Simulation summary

Ge2AlTaO6 (R-3m) / PBEsol (remark: without LO-TO splitting) / top zone-centre optical mode: 842 cm^-1
rhombohedral Zn2Ga2O5 (R3m), at the lattice parameters of Cd2Ga2O5 / PBEsol (remark: without LO-TO splitting) / top zone-centre optical mode: 562 cm^-1
orthorhombic InAl2NAs2 (Imm2), -1.5% biaxial strain parallel to (100) / HSE06 (remark: without LO-TO splitting) / top zone-centre optical mode: 749 cm^-1
orthorhombic Na2TiSe3 (Imm2) / r2SCAN (remark: without LO-TO splitting) / top zone-centre optical mode: 375 cm^-1
InHBrI (R3m) / HSE06+D3(BJ) (remark: doubtful: it relaxed to a cell whose proportions differ from the given one's by over 8%; without LO-TO splitting) / top zone-centre optical mode: 915 cm^-1
cubic HfNbF6 (Fm-3m) / PBEsol (remark: doubtful: a missing or small moment may come from starting with too little spin, or none; without LO-TO splitting) / top zone-centre optical mode: 538 cm^-1
hexagonal ordered HgS0.5Se0.5 (P63mc) / PET-OMAD-S (machine-learned potential) (remark: without LO-TO splitting) / top zone-centre optical mode: 255 cm^-1
orthorhombic InBiO4 (Cmmm) / r2SCAN (remark: without LO-TO splitting) / top zone-centre optical mode: 679 cm^-1
tetragonal Ca6AgAuIn4 (I4/mmm) / PET-OMat-S (machine-learned potential) (remark: doubtful: it relaxed to a cell whose proportions differ from the given one's by over 8%; without LO-TO splitting) / top zone-centre optical mode: 191 cm^-1
Nb2AlC (R-3m), +3% biaxial strain in the (0001) plane / HSE06 (remark: without LO-TO splitting) / top zone-centre optical mode: 635 cm^-1
TiRh2Al3 (P4/mmm), +0.75% biaxial strain in the (001) plane / PET-OMat-S (machine-learned potential) (remark: without LO-TO splitting) / top zone-centre optical mode: 364 cm^-1
trigonal Zn3S2Te (P3m1) / PET-OMat-S+D3(BJ) (machine-learned potential) (remark: without LO-TO splitting) / top zone-centre optical mode: 329 cm^-1
trigonal Cs2PdF6 (P-3m1) / r2SCAN (remark: without LO-TO splitting) / top zone-centre optical mode: 574 cm^-1
trigonal HfZrPtS6 (P3m1), +2.25% biaxial strain parallel to (0001) / r2SCAN+D3(BJ) (remark: without LO-TO splitting) / top zone-centre optical mode: 343 cm^-1
ZnAl2Se4 (P-42m), +1.5% uniaxial strain along [110], other dimensions held / PBEsol+U (remark: without LO-TO splitting) / top zone-centre optical mode: 397 cm^-1
orthorhombic BaPtInSn2 (Imm2), -0.8% biaxial strain parallel to (001) / PBEsol (remark: without LO-TO splitting) / top zone-centre optical mode: 181 cm^-1
monoclinic MoP2 (C2/m) / PBEsol (remark: without LO-TO splitting) / top zone-centre optical mode: 478 cm^-1
trigonal Y2S3 (P-3m1) / PBEsol (remark: without LO-TO splitting) / top zone-centre optical mode: 309 cm^-1
InGaO3 II, +1.6% biaxial strain parallel to (11-20) / r2SCAN (remark: without LO-TO splitting) / top zone-centre optical mode: 647 cm^-1
NbAs (I41md), +2% biaxial strain in the (110) plane / PBEsol (remark: without LO-TO splitting) / top zone-centre optical mode: 273 cm^-1; vs experiment: NbAs (I41md): highest zone-centre phonon 268 cm⁻¹ (at room temperature, by Raman spectroscopy, on a single crystal)
tetragonal Rb2Li2SeTe (P4mm) / PET-MAD-S 1.6 (machine-learned potential) (remark: without LO-TO splitting) / top zone-centre optical mode: 331 cm^-1
wurtzite AlP, pressurized to 3 GPa / r2SCAN (remark: without LO-TO splitting) / top zone-centre optical mode: 456 cm^-1
monoclinic GeSbF5 (C2/c) / r2SCAN (remark: without LO-TO splitting) / top zone-centre optical mode: 486 cm^-1
HfNb2RuN4 (P3m1) / PET-OMat-S (machine-learned potential) (remark: without LO-TO splitting) / top zone-centre optical mode: 619 cm^-1
ZrPt8 (I4/mmm) / PET-OMat-S (machine-learned potential) (remark: without LO-TO splitting) / top zone-centre optical mode: 196 cm^-1
hexagonal YAgSi (P-6m2) / PBEsol (remark: without LO-TO splitting) / top zone-centre optical mode: 309 cm^-1
monoclinic Na2ScSbTe4 (P2/m) / PET-OMat-S (machine-learned potential) (remark: without LO-TO splitting) / top zone-centre optical mode: 210 cm^-1
trigonal Li2BaSrAs2 (P-3m1) / SevenNet-l3i5 (machine-learned potential) (remark: without LO-TO splitting) / top zone-centre optical mode: 332 cm^-1
L10 NiFe (P4/mmm) / optPBE-vdW (remark: without LO-TO splitting) / top zone-centre optical mode: 281 cm^-1
tetragonal LaScRh (P4/nmm) / PET-MAD-S 1.6 (machine-learned potential) (remark: doubtful: it relaxed to a cell whose proportions differ from the given one's by over 8%; without LO-TO splitting) / top zone-centre optical mode: 236 cm^-1
rhombohedral TlScF6 (R-3), pressurized to 5 GPa / HSE06 (remark: without LO-TO splitting) / top zone-centre optical mode: 595 cm^-1
hexagonal Ta2ZrN3 (P63/mmc) / PET-MAD-S 1.6 (machine-learned potential) (remark: without LO-TO splitting) / top zone-centre optical mode: 490 cm^-1